LaTlInBiSe₄ (P2/m) | r2SCAN | average volume per atom: 31 Å^3/atom
Mo₂WPt₁₂ (I4/m) | PBEsol | average volume per atom: 15 Å^3/atom
V₄CoRh₅Pt₂ (C2/m) | MACE-MPA-0 (machine-learned potential) | average volume per atom: 14 Å^3/atom
In₂Te₅ (C2/m) | HSE06+D3 | average volume per atom: 35 Å^3/atom [measured: In2Te5 (C2/c): volume = 35.19 Å³/atom (diffraction)]
AgCuIn₂Te₄ (I4̄2m) | r2SCAN | average volume per atom: 32 Å^3/atom
Pt₄Ag (C2/m) | EAM (force field) | average volume per atom: 15 Å^3/atom
SnBiSe₃ (P2₁/m) | PET-OMat-S (machine-learned potential) | average volume per atom: 30 Å^3/atom
LaSeO₃F (P2₁/m) | HSE06 | average volume per atom: 20 Å^3/atom
ordered FeSi₀.₈₇₅Ge₀.₁₂₅ (R3) | PBEsol | average volume per atom: 11 Å^3/atom
Sc₅SiS₄ (I4/m) | HSE12s | average volume per atom: 18 Å^3/atom
LiZn₂GaSe₄ (I4̄2m) | r2SCAN | average volume per atom: 23 Å^3/atom
Zr₂TaGe₂ (P4/mbm) | PBEsol | average volume per atom: 18 Å^3/atom
ordered Mg₀.₈Zn₀.₂Cu (P4/mmm) | PBEsol | average volume per atom: 14 Å^3/atom
ordered In₀.₅Ga₀.₅F₃ (R3̄) | HSE06 | average volume per atom: 14 Å^3/atom
ordered NbMo₁.₅W₀.₅CrN₂ (I4mm) | PBEsol | average volume per atom: 12 Å^3/atom
Lu₂Sc₂Cu₄O₄SeS₃ (I4mm) | SevenNet-0 (machine-learned potential) | average volume per atom: 14 Å^3/atom
Ti₃Mo₂Pt (P4/mmm) | PET-OMat-S (machine-learned potential) | average volume per atom: 16 Å^3/atom
Rb₂TeSe₂ (Cmc2₁) | HSE06 | average volume per atom: 37 Å^3/atom
Fe₃CoB₂ (Fmm2) | r2SCAN | average volume per atom: 9 Å^3/atom
ordered SnS₀.₅Se₁.₅ (Cm) | rVV10 | average volume per atom: 26 Å^3/atom
TiTa (Cmmm) | PET-OMat-S (machine-learned potential) | average volume per atom: 18 Å^3/atom
RuCuAl₂ (Fm3̄m) | MACE-MPA-0 (machine-learned potential) | average volume per atom: 13 Å^3/atom
Nb₂VFe (P4/mmm) | PBEsol | average volume per atom: 14 Å^3/atom
In3Ga5P4As4 (Cm) | PBEsol | average volume per atom: 23 Å^3/atom
Cs₂AgCoI₆ (P3̄m1) | HSE06 | average volume per atom: 42 Å^3/atom
GaAl₅ (P3̄m1) | r2SCAN | average volume per atom: 16 Å^3/atom
TiIrGe (P-6m2) | r2SCAN | average volume per atom: 15 Å^3/atom
Ta3Pd2 (I4/mmm) | r2SCAN | average volume per atom: 17 Å^3/atom
Hf₃Cu₅ (P4/mmm) | r2SCAN | average volume per atom: 15 Å^3/atom
Ba₅SrS₃I₆ (Cm) | rVV10 | average volume per atom: 41 Å^3/atom
InGaCuO₄ (Cm) | r2SCAN | average volume per atom: 12 Å^3/atom
Au₂SiO₃ (Cc) | r2SCAN | average volume per atom: 14 Å^3/atom